First-principles data

r²SCAN+rVV10 run on AgGaP2S6 (Pbca) finished: volume = 23 Å³ per atom
r2SCAN meta-GGA run on monoclinic Ba7Nb28O43 (P2/m) finished: bulk modulus = 198 GPa
r2SCAN meta-GGA run on UTe15O48 (R-3), (02-21) surface (remark: may be polar) finished: surface energy = 1.3 J/m²
r2SCAN meta-GGA run on monoclinic Mn4CoSb4 (C2/m) finished: magnetic moment = 1.8 μB per atom
r²SCAN+rVV10 run on orthorhombic AcSBr (Pnma) finished: density = 6.58 g/cm³, energy above competing phases = -29 meV/atom, cohesive energy = 5.32 eV/atom
r2SCAN meta-GGA run on ScRh2Ga (Fm-3m), neutral Ga vacancy, Ga-rich finished: formation energy = 3.5 eV
r2SCAN meta-GGA run on tetragonal Rb2NaTmF6 (I4/m) finished: depth of the self-trapped hole's level = 4.90 eV, hole self-trapping energy = 1.86 eV, hole hopping barrier = 0.24 eV
r²SCAN+rVV10 run on orthorhombic TiFeSi (Ima2), spin polarisation off finished: formation energy = -0.6 eV per atom
HSE06 hybrid DFT run on monoclinic GaAlO3 (C2/m) finished: calculated least direct gap = 5.22 eV, density = 4.88 g/cm³; vs measured: GaAlO3 (alloy, R-3c): band gap 6.45 eV (film, XPS energy-loss onset)
r²SCAN+rVV10 run on (11-23)-oriented rhombohedral Ag3InSb2S6 surface (R3) finished: surface energy = 0.4 J/m²
r²SCAN+rVV10 run on NaSrAlH2F4 (P3) finished: hole self-trapping energy = 1.03 eV, depth of the self-trapped hole's level = 3.20 eV
r2SCAN meta-GGA run on rhombohedral Ca2Au14In5 (R3) finished: magnetic moment = 0.0 μB per atom
DFT (PBEsol) run on tetragonal Ni4Zn3Ga (I4/mmm) finished: magnetic moment = 0.0 μB per atom
r2SCAN meta-GGA run on triclinic Sc7HfW11SbO48 (P1), neutral oxygen vacancy finished: change of the net moment by a vacancy = 0.00 μB
r²SCAN+U run on rhombohedral BaV(BO3)2 (R-3) (remark: the magnetic order is undecided) finished: largest atomic moment = 0.84 μB, magnetisation = 0.10 T, lead of parallel spins over the best other order = 0.0 meV per magnetic atom
r2SCAN meta-GGA run on (11-20)-oriented trigonal ZnIn11N12 surface (P31m) finished: surface energy = 1.4 J/m²
the study of doping limits (r²SCAN+rVV10, against HSE06's band edges) run on hexagonal HgMo7Si14N28 (P-6) finished: p-type doping limit above the valence-band top = -1.28 eV, n-type doping limit below the conduction-band bottom = -0.89 eV, higher doping limit = -0.89 eV
r²SCAN+rVV10 run on monoclinic silicon dioxide (SiO2) (C2/m) finished: formation energy = -3.0 eV per atom; vs measured: SiO2 (low quartz (α-quartz), P3121): formation enthalpy -910.9 kJ/mol (298 K)
r²SCAN+rVV10 run on (0 1 0)-oriented monoclinic Hg2GeTe2Se2 surface (C2) finished: surface energy = 0.3 J/m²
r2SCAN meta-GGA run on monoclinic dichromium phosphide (Cr2P) (P2_1/m) finished: calculated band gap = 0.0 eV
DD-RSH-CAM with spin-orbit coupling run on hexagonal barium monoaluminate (BaAl2O4) (P6_3/mcm) finished: calculated excess of the least direct gap over the band gap by DD-RSH-CAM = 0.00 eV
r2SCAN meta-GGA run on monoclinic Y7Cr8O24 (Pm) finished: volume = 11 Å³ per atom
HSE06 hybrid DFT run on orthorhombic LiCuZnAl2S5 (C222_1) finished: formation energy = -1.1 eV per atom
HSE06 hybrid DFT run on orthorhombic silicon disulfide finished: calculated least direct gap = 4.23 eV
r²SCAN+rVV10 run on (1 0 -1)-oriented monoclinic Pb6S5 surface (C2/m) finished: surface energy = 0.3 J/m²
RPBE run on (0001)-oriented rhombohedral Sn2AsTe surface (R3m) finished: adsorption energy of COOH by RPBE = -0.12 eV
HSE06 hybrid DFT run on rhombohedral ordered KTa0.5Nb0.5O3 (R3) finished: formation energy = -2.7 eV per atom
r2SCAN meta-GGA run on Cs2BaF4 (I4/mmm) finished: volume = 27 Å³ per atom
HSEsol run on orthorhombic perovskite bismuth indate (Pna2_1) finished: calculated least direct gap = 4.31 eV, calculated band gap with spin-orbit coupling = 3.76 eV, density = 8.99 g/cm³, energy above competing phases = 34 meV/atom
r2SCAN meta-GGA run on anticotunnite magnesium germanide finished: bulk modulus = 57 GPa; vs measured: Mg2Ge (Fm-3m): bulk modulus 54.6 GPa (single crystal, from measured single-crystal elastic constants)
r²SCAN+rVV10 run on monoclinic Ca3Y2Te6 (C2/m) finished: formation energy = -1.8 eV per atom
r2SCAN meta-GGA run on orthorhombic ordered NiGeSe1.5S0.5 (Fmm2) finished: calculated band gap = 0.0 eV